Simulation summary

## hexagonal SiO2 (silica) [P6322, No. 182], +2.25% shear, axes [11-20] and [1-100]
GW (G0W0@HSE06) results
calculated smallest direct gap: 9.278 eV
measured: unstrained SiO2 (P42/mnm): optical gap = 8.75 eV (single crystal, 290 K, optical absorption threshold)